DFT results

compound & symmetry & system & method & remark & result & observed \\
\hline
HfZrSi$_{2}$O$_{8}$ & I-4 & - & HSE06@PBE & - & calculated band gap 6.52 eV & - \\
ScSi2NbO8 & I-4m2 & - & MACE-MPA-0 (machine-learned potential) & - & formation energy -2.99 eV/atom & - \\
TiZrO$_{4}$ & Cmmm & lattice fixed to that of HfZrO$_{4}$ & GW (G0W0 from LDA) & - & calculated smallest direct gap 3.445 eV & unstrained TiZrO4 (alloy, Pbcn): band gap = 3.65 eV (diffuse reflectance at room temperature) \\
cubic perovskite RbZnF3 & Pm-3m & +1.5% biaxial strain in the (111) plane & r²SCAN+D3(BJ) & - & static dielectric constant 7.7 & - \\
Si$_{2}$CN$_{4}$ & Aea2 & biaxially strained by +1.2% in the (001) plane & GFN1-xTB (tight binding) & - & volume 14.5 Å³/atom & - \\
LiRh & P-6m2 & - & GGA-PBEsol & - & volume 13.1 Å³/atom & - \\
Mo$_{5}$B$_{2}$Si & I4/mcm & - & GGA-PBEsol & - & density of states within about 0.4 eV of the Fermi level 0.622 states/eV per atom & - \\
ZrO2 & I4/m & - & r²SCAN & doubtful: it includes the strain energy of another functional's geometry & formation energy -3.59 eV/atom & ZrO2 (phase not stated): formation enthalpy = -1080 kJ/mol (298 K) \\
TiNbGe2 & Amm2 & +1.5% biaxial strain in the (100) plane, other dimensions held & r²SCAN+SOC & doubtful: it includes the strain energy of another functional's geometry & energy relative to the unstrained cell -3.292 meV/atom & - \\
Pd$_{5}$CuSn$_{6}$ & P-3m1 & - & r²SCAN & - & density of states within about 0.4 eV of the Fermi level 0.391 states/eV per atom & - \\
Ge$_{4}$WSnO$_{8}$ & P2/m & - & PET-MAD-S 1.6 (machine-learned potential) & - & volume 14.4 Å³/atom & - \\
Hf2Zr3N5 & R-3m & +2.4% uniaxial strain along [1-100] & GGA-PBEsol & - & mean transverse strain -0.667 % & - \\
ZnZrO$_{3}$ & R3c & - & LDA & - & formation energy -2.85 eV/atom & - \\
PtCd$_{2}$Zn & P4/mmm & +1% axial strain in the [001] direction & optB88-vdW & - & density of states within about 0.2 eV of the Fermi level 0.371 states/eV per atom; mean Fermi velocity 9.394 10⁵ m/s; uniaxial stress, positive in tension 0.815 GPa & - \\
BaSrMgReO$_{6}$ & F-43m & +1.5% axial strain in the [001] direction & GGA-PBE & - & density 6.650 g/cm³; mean distance to the nearest neighbour 2.140 Å; shortest distance from Mg to its first shell of neighbours 2.082 Å; longest distance from Mg to its first shell of neighbours 2.142 Å; mean transverse strain -0.425 % & - \\
orthorhombic ZnGeN2 & Pna21 & +1.5% biaxial strain in the (001) plane & PBE+D3+U & - & energy relative to the unstrained cell 5.398 meV/atom; mean in-plane stress, positive in tension 5.460 GPa & - \\
Ti$_{3}$VAl$_{2}$C$_{2}$ & P3m1 & (0001) in-plane biaxial strain of +2%, no out-of-plane cell relaxation & MACE-MPA-0 (machine-learned potential) & - & energy relative to the unstrained cell 11.74 meV/atom; mean in-plane stress, positive in tension 6.674 GPa & - \\
NaLaTi2O6 & P4/mmm & - & GGA-PBEsol & - & electron effective mass 0.61 m_e & - \\
GeSi2N4 & Cc & - & HSE06@PBE & - & calculated smallest direct gap 5.090 eV & - \\
TaTiRu$_{2}$ & P4/mmm & - & MACE-MPA-0 (machine-learned potential) & - & volume 15.1 Å³/atom & - \\
spinel FeCr$_{2}$S$_{4}$ & - & (001) in-plane biaxial strain of -1.5%, no out-of-plane cell relaxation & GGA-PBE & not the ground state & largest spin moment on one atom 2.988 μB; energy relative to the unstrained cell 4.619 meV/atom; mean in-plane stress, positive in tension -2.525 GPa & unstrained FeCr2S4 (Fd-3m): ordered moment = 4.2 μB (powder, for Fe, neutron diffraction) \\
zinc-blende AlP & F-43m & -0.75% axial strain in the [001] direction & LDA & - & static dielectric constant 10.5 & unstrained AlP (F-43m): static permittivity = 9.8 (300 K) \\
CuPt-ordered InGaSb$_{2}$ & - & - & LDA & doubtful & density of states within about 0.2 eV of the Fermi level 0.026 states/eV per atom & - \\
CdSn$_{3}$O$_{4}$ & P4mm & - & GGA-PBEsol & - & hole mass (harmonic mean over directions) 0.865 m_e & - \\
Ag$_{2}$La$_{2}$Si$_{3}$O$_{10}$ & I4/mmm & - & PBE0 & - & calculated smallest direct gap 3.896 eV & - \\
CdHgZnTe$_{3}$ & Imm2 & biaxially strained by -1.5% in the (001) plane & CHGNet 0.3.0 (machine-learned potential) & - & energy relative to the unstrained cell 0.473 meV/atom; mean in-plane stress, positive in tension -0.136 GPa & - \\
W$_{3}$TiSSe$_{7}$ & P3m1 & - & PET-OMat-S (machine-learned potential) & doubtful: it includes the strain energy of another functional's geometry & formation energy -0.65 eV/atom & - \\
CaZnO$_{2}$ & P3m1 & biaxially strained by +1% in the (0001) plane & GGA-PBEsol & - & calculated smallest direct gap 2.213 eV & - \\
GaAl$_{3}$N$_{4}$ & Cm & (001) in-plane biaxial strain of +1%, no out-of-plane cell relaxation & r²SCAN & - & calculated smallest direct gap 3.915 eV & Al0.75Ga0.25N (alloy, wurtzite, P63mc): band gap = 5.25 eV (film, 300 K, deep-UV photoluminescence) \\
Ni2V2Ta2O9 & P-3c1 & - & PBE+U & - & largest spin moment on one atom 2.620 μB & - \\
SnSb$_{2}$S$_{2}$Te$_{2}$ & - & ultrathin sheet, ε$_{biax}$ = +4% in plane & rSCAN & - & calculated smallest direct gap 0.442 eV & - \\
SnGeSi$_{2}$O$_{8}$ & Pmmm & biaxially strained by +2% in the (001) plane & GGA-PBEsol & - & lattice constant a 2.927 Å; lattice constant b 6.355 Å; lattice constant c 6.263 Å; density 5.352 g/cm³; mean distance to the nearest neighbour 1.858 Å; shortest distance from Si to its first shell of neighbours 1.780 Å & - \\